formula, symmetry, system, functional, result, expt.
KInS2, C2, -, r2SCAN meta-GGA, atomic volume 35.0 Å³/atom, KInS2 (C2/c): volume = 27.91 Å³/atom (diffraction)
ZrAuIn, P4_2/mmc, -, r2SCAN meta-GGA, electronic density of states near the Fermi level (within about 0.4 eV) 0.591 states/eV per atom; E − E(F-43m ordering) 323.5 meV/atom, -
IrSbS, P2_1/c, -, r2SCAN meta-GGA, effective mass of electrons 0.68 m_0, -
TiZrCr, Imma, -, r2SCAN meta-GGA, calculated band gap Eg 0.00 eV, -
ZrVW, Imma, uniaxial [001] strain of -1.2%, r2SCAN meta-GGA, electronic density of states near the Fermi level (within about 0.2 eV) 1.190 states/eV per atom; strain energy Es 0.917 meV/atom; uniaxial tensile stress (negative in compression) -1.404 GPa, -
Cu3AuS2, R32, -, LMBJ, calculated band gap Eg 1.47 eV, -
Y5CoLi4, P4/mmm, -, HSE06 hybrid DFT, net magnetic moment μ 0.14 μ_B/atom, -
C8H6N2O2S4, P-1, -, r²SCAN+rVV10, atomic volume 12.0 Å³/atom, "volume = 12.81 Å³/atom (298 K, diffraction)"
Nb10Pb7, P-31m, -, PET-OMat-S (machine-learned potential), second-order elastic constant C44 37.71 GPa; VRH Poisson's ratio 0.346; longitudinal sound velocity vl (polycrystalline) 3.604 km/s; aggregate shear-wave velocity VS 1.749 km/s; Debye temperature (elastic) 209.6 K, -
ZnCdTe2, P-4m2, uniaxial [110] strain of +1.5%, PET-OMat-S (machine-learned potential), strain energy Es 0.717 meV/atom; uniaxial tensile stress (negative in compression) 0.461 GPa, -
C7H6N2, P2_1, at 1.5 GPa, r²SCAN+D3(BJ), calculated band gap Eg 3.36 eV, -
Li3BrI2, Imm2, -, GGA-PBEsol, effective mass of electrons 0.36 m_0, -